DFT results

According to DFT (PBEsol), TaGe (Fm3̄m) (lattice fixed to that of HfGe) has a Poisson's ratio (Hill average) of 0.290, a longitudinal speed of sound in a polycrystal of 3.999 km/s, a transverse speed of sound in a polycrystal of 2.173 km/s and an elastic Debye temperature of 268.4 K. According to r2SCAN meta-GGA, a freestanding sheet of GeS has an ionization potential of 5.36 eV. At the MACE-MPA-0 (machine-learned potential) level, Hf₃Ru₂CoAs₃ (Amm2) (biaxially strained by +0.75% in the (001) plane) shows a volume of 16.0 Å³/atom. At the DFT-LDA level, RuO₂ (Pa3̄) shows a volume of 9.2 Å³/atom. Measurements on RuO2 (P42/mnm) find a volume of 10.45 Å³/atom (diffraction). According to DFT (PBE), rock-salt VC (pressure: 6 GPa) has a density of states within about 0.2 eV of the Fermi level of 0.549 states/eV per atom and a mean Fermi velocity of 4.765 10⁵ m/s. At the DFT-LDA level, Ag₂CoBi (Fm3̄m) (lattice fixed to that of Ag₂CoSn) shows a magnetic moment of 0.14 μB/atom. According to r2SCAN meta-GGA, HfZrTi₂O₈ (C222) (remark: doubtful: it includes the strain energy of another functional's geometry) has a formation energy of -3.50 eV/atom. At the optB88-vdW level, WSTe (R3m) (+1% biaxial strain in (0001), no Poisson relaxation) shows an energy relative to the unstrained cell of 2.954 meV/atom and a mean in-plane stress, positive in tension of 2.081 GPa. At the SevenNet-l3i5 (machine-learned potential) level, Pb₂SeTe (R3̄m) shows a volume of 32.6 Å³/atom. At the DFT-LDA level, Sn₃GeO₈ (Pmmm) (biaxially strained by -1.5% in the (001) plane) shows a hole mass (harmonic mean over directions) of 1.543 m_e. At the DFT (PBE) level, CsKTeCl6 (F-43m) (-1% uniaxial strain along [110]) shows a volume of 32.6 Å³/atom. According to SevenNet-0 (machine-learned potential), ReRh3 (P63/mmc) has a formation energy of -0.09 eV/atom.